DFT results

spinel ZnAl₂S₄
functional: DFT-LDA
volume: 17.6 Å^3/atom
expt.: volume = 17.88 Å³/atom (diffraction)

WC-type NbN(11-20) slab (space group P-6m2, #187), 7.3 Å slab
functional: DFT (PBEsol)
WF: 4.14 eV
expt.: NbN (phase not stated): work function = 3.92 eV